First-principles data

compound & space group & method & a-axis length [Å] & unit cell dimension c [Å] & expt. \\
\hline
hexagonal ReB2 & P63/mmc & DFT (PBE) & 2.911 & 7.494 & a = 2.899, c = 7.475 Å (powder, 300 K, X-ray diffraction) \\